Simulation summary

## Co2AgCu3 [Pm]
MACE-MPA-0 (machine-learned potential) results
remark: without LO-TO splitting
highest-frequency Γ mode without LO–TO splitting: 258 cm⁻¹

## CuAu-ordered AgInSe2 [P-4m2]
WC results
remark: without LO-TO splitting
highest-frequency Γ mode without LO–TO splitting: 205 cm⁻¹
experiment: AgInSe2 (I-42d): highest zone-centre phonon 219 cm⁻¹ (single crystal, polarised far-infrared reflectivity at room temperature)

## Ge2Sb2SeTe4 [Cm]
PET-OMat-S (machine-learned potential) results
remark: without LO-TO splitting
highest-frequency Γ mode without LO–TO splitting: 162 cm⁻¹

## magnesium cadmium oxide (MgCd2O3) [P-3m1], under biaxial strain of +2% in the (0001) plane, other dimensions fixed
DFT (PBE) results
remark: without LO-TO splitting
highest-frequency Γ mode without LO–TO splitting: 454 cm⁻¹

## ordered Sn0.25Ge0.75 [P-3m1], -0.8% (0001) biaxial strain
PET-OMat-S (machine-learned potential) results
remark: without LO-TO splitting
highest-frequency Γ mode without LO–TO splitting: 262 cm⁻¹

## InGaN2 [P3m1], +2% biaxial strain in the (0001) plane, other dimensions held
PET-OMat-S (machine-learned potential) results
remark: without LO-TO splitting
highest-frequency Γ mode without LO–TO splitting: 590 cm⁻¹

## L12 Pt3Mn [Pm-3m]
PET-OMat-S (machine-learned potential) results
remark: without LO-TO splitting
highest-frequency Γ mode without LO–TO splitting: 196 cm⁻¹

## zinc tin nitride (ZnSnN2) [P3m1]
DFT (PBEsol) results
remark: without LO-TO splitting
highest-frequency Γ mode without LO–TO splitting: 616 cm⁻¹

## Cu3Au-type TiPt3
DFT (PBE) results
remark: without LO-TO splitting
highest-frequency Γ mode without LO–TO splitting: 166 cm⁻¹

## InAlO3 [P63/mmc], -0.5% uniaxial strain along [0001]
PET-OMat-S (machine-learned potential) results
remark: without LO-TO splitting
highest-frequency Γ mode without LO–TO splitting: 755 cm⁻¹

## lead zinc telluride (PbZnTe2) [P-4m2]
MACE-MPA-0 (machine-learned potential) results
remark: without LO-TO splitting
highest-frequency Γ mode without LO–TO splitting: 141 cm⁻¹

## GaAlPAs [P3m1], +1% biaxial strain in the (0001) plane
DFT (PBEsol) results
remark: without LO-TO splitting
highest-frequency Γ mode without LO–TO splitting: 422 cm⁻¹

## Zr3Ge3N8 [Imm2]
MACE-MPA-0+D3(BJ) (machine-learned potential) results
remark: without LO-TO splitting
highest-frequency Γ mode without LO–TO splitting: 684 cm⁻¹

## hafnium tin oxide (Hf3SnO8) [P-4m2]
DFT (PBEsol) results
remark: without LO-TO splitting
highest-frequency Γ mode without LO–TO splitting: 682 cm⁻¹

## B2 MnPt [Pm-3m]
PET-OMat-S (machine-learned potential) results
remark: not the ground state; without LO-TO splitting
highest-frequency Γ mode without LO–TO splitting: 194 cm⁻¹

## LiGaO2 [P4/mmm]
SevenNet-l3i5+D3(BJ) (machine-learned potential) results
remark: without LO-TO splitting
highest-frequency Γ mode without LO–TO splitting: 640 cm⁻¹